Computed values

Na3As-type Rb3As in P63/mmc, (0001) slab, 16.3-Å-thick slab by WC => ionization energy 0.81 eV
Ga5InSe6 in Cm, freestanding sheet, 1L nanosheet by PBE+D3(BJ) => ionization energy 5.85 eV
SnPbI6 in R3, freestanding sheet, 2-layer-thick film by r²SCAN+rVV10 => ionization energy 6.34 eV
wurtzite MgO in P63mc, (11-20) surface, 9.9 Å film by LDA => ionization energy 6.02 eV; vs experimental value: MgO (Fm-3m): ionisation energy 9.1 eV (UPS)
theta-Al2O3, (110) slab, 8.5-Å-thick slab by LDA => ionization energy 6.73 eV
AlGa4P5 in R3m, (11-20) slab, 5.8-Å-thick slab by r2SCAN => ionization energy 5.72 eV
orthorhombic GeS, freestanding sheet, 1L nanosheet by rev-vdW-DF2 => ionization energy 5.13 eV; vs experimental value: GeS (orthorhombic layered, Pnma): ionisation energy 5.74 eV (XPS)
3R-MoSe2 in R3m, freestanding sheet, 4-layer-thick film by LDA (remark: doubtful) => ionization energy 5.23 eV
rutile-type MgF2, (001) slab, 7.7-Å-thick slab by LDA => ionization energy 7.89 eV
A-type Lu2O3, (0001) slab, 11.5-Å-thick slab by r2SCAN => ionization energy 6.96 eV
In3P2Sb in Imm2, (010) slab, 13.1-Å-thick slab by r²SCAN+rVV10 => ionization energy 4.82 eV
SnCs2I6 in Fm-3m, (111) slab, 13.9-Å-thick slab by PBE => ionization energy 5.72 eV; vs experimental value: SnCs2I6 (Fm-3m): ionisation energy 5.94 eV (powder, 300 K, UPS)
GaIn2As3 in I-4m2, (100) slab, 8.4-Å-thick slab by PBE+D3(BJ) => ionization energy 4.82 eV
GaP, (110) slab, 17.3-Å-thick slab by HSE06@PBE => ionization energy 5.73 eV; vs experimental value: ionisation energy 6.01 eV ((110) face)
altaite (PbTe), (001) slab, 9.7-Å-thick slab by PBEsol => ionization energy 4.54 eV; vs experimental value: PbTe (Fm-3m): ionisation energy 4.9 eV (photoemission threshold)
NiTeSe in P3m1, (11-20) slab, 3.7-Å-thick slab by revPBE => ionization energy 4.41 eV